InSnSe3 (P-31m), sheet, 1 layer
functional: rVV10
ionization potential (IP): 5.9 eV

hcp Ag (#194), substitutional Sn, 1 in 36
functional: r2SCAN+rVV10
remark: doubtful
energy of substitution: -0.3 eV

TiAl₃ (#139), Fe incorporated on the Al sublattice (site 2 of 5), 4.17% Fe
functional: DFT (PBEsol)
unit cell dimension a: 3.845 Å
lattice constant c: 33.24 Å
average distance from the dopant site to its 12 nearest neighbors: 2.740 Å
volume change per atom: -0.981 %

Au₃Ag₅ (#119)
functional: EAM (force field)
G_Hill: 33.98 GPa
Young's modulus (Voigt–Reuss–Hill average): 93.34 GPa
elastic stiffness c11: 145.9 GPa
elastic stiffness c12: 109.2 GPa
elastic stiffness c13: 112.0 GPa
elastic stiffness c33: 150.4 GPa

PdZrMoSe₆ (#8), freestanding sheet, 1 layer
functional: r2SCAN+D3(BJ)
DOS within ~0.2 eV of EF: 0.290 states/eV per atom

ordered Hg₀.₄Zn₀.₆S₀.₆Se₀.₄ (#160), neutral vacant Zn site (site 1 of 3), 40-atom cell, from the pure elements
functional: SevenNet-0 (machine-learned potential)
formation energy: 2.1 eV

MgY₂Sc (110) surface (#99), 9.9 Å film
functional: HISS
DOS within ~0.2 eV of EF: 0.995 states/eV per atom

MoZn₃ (0001) surface (#194), 6.6 Å film
functional: r2SCAN meta-GGA
WF: 4.4 eV

ordered Hf₀.₅Zr₂.₅AuN (#139)
functional: DFT (PBEsol)
bulk elastic modulus: 176 GPa

SrSc2Te4 (P21/m), neutral Te vacancy (next to 4 Sc), 28-atom cell, from the pure elements
functional: DFT-LDA
remark: doubtful: it includes the strain energy of another functional's geometry
formation energy: 3.5 eV

Fe5Si3 (P63/mcm), Ir substituting for Fe (8-fold site), 1 in 20
functional: HISS
DOS within ~0.4 eV of EF: 0.201 states/eV per atom
degree of spin polarisation around EF: -12.03 %
net spin magnetization integrated over the cell: 40.62 μ_B
largest single-site spin moment (m_max): 2.692 μ_B

Fe3CoPt4 (P4/mmm)
functional: HISS
magnetization M: 1.7 Bohr magnetons per atom

K₂H₂VOF₅ (#15), Mn incorporated on the vanadium sublattice, 1 in 4
functional: HSE06 hybrid DFT
energy of substitution: 2.7 eV

Mg₂₅Sn₂Te₂₇ (#44), middle pair
functional: PBEsol0
remark: doubtful: the step to a band edge, which was taken from another method's bands, may not hold here
computed largest energy gap near the Fermi level: 2.375 eV
computed electronic gap between occupied and empty levels: 2.375 eV

MgHfZn₂ (#225)
functional: r2SCAN meta-GGA
unit cell dimension a: 6.495 Å

Ti₂NbMoC₄ (11-20) surface (#166), 6.1 Å film
functional: DFT-LDA
WF: 4.0 eV

Hf₈NbC₆ (#12)
functional: DFT (PBEsol)
volume per atom: 14 A^3/atom

CaCrO4 (Imma)
functional: HSE06 hybrid DFT
unit cell dimension a: 5.718 Å
b-axis length: 7.585 Å
lattice constant c: 7.885 Å
ρ_calc: 3.032 g/cc
mean nearest-neighbour distance: 1.753 Å
mean interatomic distance between calcium and its 6 nearest neighbouring atoms: 2.399 Å
experiment: CaCrO4 (I41/amd): density = 3.22 g/cm³ (293 K)

Sr₂TaNbO₇ (#38)
functional: DFT (PBEsol)
electron effective mass: 0.68 m₀

ScCu5 (F-43m)
functional: DFT-LDA
DOS within ~0.4 eV of EF: 0.519 states/eV per atom

ZnGeO₃ (#62), In incorporated on the Ge sublattice, 1 in 8
functional: WC
remark: doubtful: the moment doesn't fit the electron count, so bands are partly filled on this k-mesh
net spin magnetization integrated over the cell: 0.843 μ_B
largest single-site spin moment (m_max): 0.071 μ_B

Zr₆MnSn₂ (#189), neutral Mn on the Sn site, 27-atom cell
functional: HISS
remark: doubtful: the cells may be in different spin or electronic states, so their differences needn't come from the stated change
DOS within ~0.4 eV of EF: 0.649 states/eV per atom
degree of spin polarisation around EF: 4.67 %
net spin magnetization integrated over the cell: 10 μ_B

ordered InAs₀.₄Sb₀.₆ (#8)
functional: r2SCAN meta-GGA
unit cell dimension a: 14.96 Å
b-axis length: 4.520 Å
lattice constant c: 11.04 Å
ρ_calc: 5.580 g/cc
mean nearest-neighbour distance: 2.706 Å
cell angle beta (conventional cell): 119.7 °

Ta3NbV (C2/m)
functional: WC
DOS within ~0.4 eV of EF: 1.409 states/eV per atom

ordered CuIn₀.₅Al₀.₅SSe (#5)
functional: PET-OMat-S (machine-learned potential)
volume per atom: 22 A^3/atom

MgLa2TiO6 (P21/c)
functional: DFT (PBEsol)
unit cell dimension a: 5.525 Å
b-axis length: 5.575 Å
lattice constant c: 9.569 Å
experiment: a = 5.564 Å (powder XRD, on the paper's own axes)

YScAgCu, (110)-oriented film, about 10 Å thick, with La for the outermost Y
functional: DFT (PBEsol)
computed band gap: 0.0 eV

M-YTaO4 (C2/c), Ru substituting for Ta, 1 in 4
functional: DFT-LDA
net spin magnetization integrated over the cell: 2.999 μ_B
largest single-site spin moment (m_max): 1.825 μ_B

La₆Rh₂CoPt (#146), Ag incorporated on the Rh sublattice (next to 1 Co and 6 La), 1 in 8
functional: HSE12s
DOS within ~0.4 eV of EF: 0.648 states/eV per atom

Na₄GaI₅ (110) surface (#12), 8.6 Å film
functional: HISS
CBM depth below vacuum: 2.1 eV

MoPtPd, (110)-oriented film, about 11 Å thick (on the ordered crystal's own axes), with Au for the outermost Pd
functional: DFT (PBEsol)
mean nearest-neighbour distance: 2.655 Å
geometric thickness (center to center of the outermost atoms): 9.482 Å
distance from a substituent to the closest unsubstituted atom of the slab: 2.742 Å

RaSnF₆ (11-20) surface (#148), 7.6 Å film
functional: DFT (PBEsol)
CBM depth below vacuum: 3.9 eV